First-principles data

When KNaTa2O6 [Amm2] (at 10 GPa) is calculated with GGA-PBEsol, the a-axis length is 7.821 Å, the unit-cell parameter b is 5.532 Å, the c lattice constant is 5.532 Å, the theoretical density is 7.215 g cm⁻³, the average distance from each atom to its closest neighbor is 2.111 Å and the smallest first-neighbour distance of oxygen is 1.939 Å.

When C5H5ClIN [P21/m, #11] is calculated with r2SCAN+D3(BJ), the a-axis length is 6.866 Å, the unit-cell parameter b is 6.398 Å, the c lattice constant is 8.486 Å, the theoretical density is 2.207 g cm⁻³, the average distance from each atom to its closest neighbor is 1.243 Å and the angle β between the conventional lattice vectors a and c is 102.9 degrees.

When As8 Te3 [R-3m, #166] (under biaxial strain of -4.5% in the (0001) plane) is calculated with r2SCAN+D3(BJ), the a-axis length is 3.708 Å, the c lattice constant is 65.83 Å, the theoretical density is 6.243 g cm⁻³, the average distance from each atom to its closest neighbor is 2.632 Å, the smallest first-neighbour distance of tellurium is 2.748 Å and the first-shell Te bond distance (max.) is 2.916 Å.

When Co3 Ni1 [P63/mmc, #194] (uniaxial strain ε = -1.6% along [1-100]) is calculated with GGA-PBEsol, the a-axis length is 4.853 Å, the c lattice constant is 3.980 Å, the theoretical density is 9.529 g cm⁻³, the average distance from each atom to its closest neighbor is 2.417 Å, the smallest first-neighbour distance of nickel is 2.425 Å and the first-shell Ni bond distance (max.) is 2.468 Å.

We ran GGA-PBEsol on Fe2Co2Pd3 [R3m] and found that its a-axis length is 2.668 Å, its c lattice constant is 43.42 Å, its theoretical density is 10.21 g cm⁻³ and its average distance from each atom to its closest neighbor is 2.485 Å.

When Cd4 O1 S3 [Pmn21, #31] is calculated with HSE, the a-axis length is 8.062 Å, the unit-cell parameter b is 6.982 Å, the c lattice constant is 6.527 Å, the theoretical density is 5.079 g cm⁻³, the average distance from each atom to its closest neighbor is 2.340 Å and the smallest first-neighbour distance of oxygen is 2.220 Å.

In the lab, Cl1 Li4 N1 (R-3m) shows a = 3.661, c = 19.743 Å (powder X-ray diffraction). When Cl1 Li4 N1 [R-3m, #166] is calculated with GGA-PBEsol, the a-axis length is 3.612 Å, the c lattice constant is 19.62 Å, the theoretical density is 1.735 g cm⁻³, the average distance from each atom to its closest neighbor is 2.068 Å, the smallest first-neighbour distance of lithium is 1.906 Å and the first-shell Li bond distance (max.) is 2.139 Å.

As measured, AgInSe2 (R-3m) has a = 3.947, c = 19.884 Å (α-NaFeO2 type, 300 K, metastable high-pressure phase at 1 bar). As measured, AgInSe2 (chalcopyrite, I-42d) has a density of 5.81 g/cm³ (X-ray). We ran r²SCAN on AgInSe2 [R-3m] and found that its a-axis length is 3.965 Å, its c lattice constant is 19.89 Å, its theoretical density is 7.002 g cm⁻³, its average distance from each atom to its closest neighbor is 2.806 Å, its smallest first-neighbour distance of indium is 2.786 Å and its first-shell In bond distance (max.) is 2.786 Å.